DFT results

formula; space group; system; measured; functional; remark; result
Ti2WNiSi4; Pm; biaxial ε∥ = +2.4%, (001) plane; -; PBEsol; -; "average DOS within approximately ±0.2 eV of the Fermi level 0.539 states/eV per atom; energy difference ΔE with respect to the unstrained lattice 11.98 meV per atom; average in-plane stress (tensile positive) 5.576 GPa"
L12 Pt3Ag; Pm-3m; -; -; PET-OMAD-S (machine-learned potential); -; "polycrystalline longitudinal sound velocity 4.025 km/s; vt (polycrystal) 1.854 km/s; elastic-constant Debye temperature TD 250.8 K"
scheelite ZrGeO4; -; -; -; HSE06@PBE; -; calculated minimum direct band gap 5.913 eV
ordered Ga0.75Al0.25As; Cc; -; -; PET-OMat-S (machine-learned potential); -; E − E(Pm ordering) 0.021 meV per atom
In2AlGaSb3As; Cm; -; -; PET-OMat-S (machine-learned potential); -; "isotropic shear modulus μ (Hill approximation) 23.62 GPa; polycrystalline Young's modulus (Hill) 60.12 GPa; Voigt-Reuss-Hill Poisson ratio ν_VRH 0.273; Vickers hardness HV from an empirical formula 3.566 GPa; polycrystalline longitudinal sound velocity 3.863 km/s; vt (polycrystal) 2.159 km/s"
VNiB2; Pnma; -; -; PBE; -; "cell parameter a 5.851 angstrom; lattice parameter b 3.020 angstrom; unit-cell parameter c 7.885 angstrom"
AgAlSi2N4; I-4; -; -; PBE; -; "mass density 4.779 g/cc; average nearest-neighbor distance 1.846 angstrom; cell parameter a 4.507 angstrom; unit-cell parameter c 8.451 angstrom; ⟨d⟩ from the Ag site to its 4 NNs 2.213 angstrom"
CSn3O8; R3m; lattice fixed to that of CTi3O8; -; PBEsol; -; electron band mass 0.49 m₀
Pb2ZrNbO6; I4mm; -; -; PBEsol; -; E_f -2.3 eV atom⁻¹
BaTiO2S; Pmm2; biaxial ε∥ = -1.6%, (010) plane; -; PBEsol; without LO-TO splitting; highest-frequency Γ mode without LO–TO splitting 761 cm-1
KBiHf2O6; Pmm2; uniaxial strain ε = -3% along [010]; -; r2SCAN; doubtful; "hole effective mass (harmonic mean over directions) 1.715 m₀; energy difference ΔE with respect to the unstrained lattice 9.675 meV per atom"
Al2O3; R3m; -; Al2O3 (R-3c): volume 8.49 Å³/atom (298 K, diffraction); revTPSS; -; average volume per atom 9 Å³/atom
ordered Si0.5Ge0.5; P3m1; uniaxial strain ε = -1% along [1-100]; -; LDA; -; average Poisson strain 0.194 %
CdSnO2; I4mm; on the lattice of MgSnO2; -; PBE+D3(BJ); doubtful; total (electronic + ionic) dielectric constant 10
InGaS2; P-3m1; -; -; PBE+D3(BJ); -; K0 31 GPa
ordered InGa0.5Al0.5O3; P-6m2; -; -; PBE; -; E_f -2.0 eV atom⁻¹
HfSiO4; P-4m2; -; HfSiO4 (I41/amd): formation enthalpy -2050 kJ/mol, or -3.542 eV/atom (powder, 298 K, drop solution calorimetry); LAK; doubtful: it includes the strain energy of another functional's geometry; E_f -2.9 eV atom⁻¹
tetragonal BaTiO3; P4mm; -0.75% biaxial strain in the (100) plane; -; PBEsol; -; "energy difference ΔE with respect to the unstrained lattice 1.341 meV per atom; average in-plane stress (tensile positive) -2.012 GPa"
ordered Sn0.5Ge0.5Se; R-3m; under biaxial strain of +2.4% in the (0001) plane, other dimensions fixed; -; PBE; -; calculated band gap 0.0 eV
GeSb2Te4; R3m; -; GeSb2Te4 (stable, layered, R-3m): density 6.467 g/cm³ (calculated from lattice parameters); rev-vdW-DF2; -; "cell parameter a 4.282 angstrom; unit-cell parameter c 41.26 angstrom; mass density 6.285 g/cc; average nearest-neighbor distance 2.992 angstrom; smallest first-neighbour distance of antimony 3.012 angstrom; distance from Sb to its farthest first-shell neighbor 3.208 angstrom"
YLuSi2O7; C2; +1.6% uniaxial strain along [001], other dimensions held; -; PBEsol; -; electron band mass 0.47 m₀
ordered SnS0.75Se1.25; Cm; Cm ordering, 46% unlike pairs; -; PBE+D3(BJ); -; "cell parameter a 24.66 angstrom; lattice parameter b 3.779 angstrom; unit-cell parameter c 6.532 angstrom; mass density 5.454 g/cc; average nearest-neighbor distance 2.648 angstrom; lattice angle β of the conventional cell 105.0 degrees"
AgCd; Pm-3m; -; band gap 0 eV (metallic, no gap); AM05; -; calculated band gap 0.0 eV
SiZr2TiO8; P-4m2; -; -; PBE; -; E_f -2.8 eV atom⁻¹